Benchmark for β-pyrochlore CsOs2O6

### Debye temperature
| source | value | notes |
|---|---|---|
| revTPSS | 450 K | calculated |
| RPBE | 442 K | calculated |
| PBE | 449 K | calculated |
| r2SCAN | 457 K | calculated |
| vdW-DF2 | 429 K | calculated |
| LDA | 464 K | calculated |
| vdW-DF-cx | 455 K | calculated |
| optB86b-vdW | 452 K | calculated |
| rev-vdW-DF2 | 451 K | calculated |
| PBE+D3 | 452 K | calculated |
| BEEF-vdW | 443 K | calculated |
| vdW-DF3-opt2 | 453 K | calculated |
| AM05 | 460 K | calculated |
| PBEsol | 458 K | calculated |
| lab | 232 K | β-pyrochlore |

### Lattice constant a
| source | value | notes |
|---|---|---|
| PBE | 10.24 Å | calculated |
| PBEsol | 10.17 Å | calculated |
| rVV10 | 10.28 Å | calculated |
| vdW-DF3-opt2 | 10.18 Å | calculated |
| vdW-DF-cx | 10.16 Å | calculated |
| BEEF-vdW | 10.29 Å | calculated |
| optB88-vdW | 10.22 Å | calculated |
| r²SCAN+rVV10 | 10.12 Å | calculated |
| HSE06 | 10.14 Å | calculated |
| AM05 | 10.15 Å | calculated |
| revPBE | 10.3 Å | calculated |
| r2SCAN | 10.15 Å | calculated |
| PBE0 | 10.14 Å | calculated |
| LDA | 10.05 Å | calculated |
| lab | 10.149 Å | β-pyrochlore |
| lab | 10.148 Å | beta-pyrochlore, cubic, 300 K, powder XRD |

### Band gap
| source | value | notes |
|---|---|---|
| PBEsol | 0.00 eV | calculated |
| revTPSS | 0.00 eV | calculated |
| r²SCAN+D3(BJ)+SOC | 0.00 eV | calculated |
| TPSS | 0.00 eV | calculated |
| PBE | 0.00 eV | calculated |
| WC | 0.00 eV | calculated |
| rev-vdW-DF2 | 0.00 eV | calculated |
| r²SCAN+rVV10 | 0.00 eV | calculated |
| r2SCAN | 0.00 eV | calculated |
| HSE06 | 0.00 eV | calculated |
| lab | 0 eV | β-pyrochlore, a metal, no gap |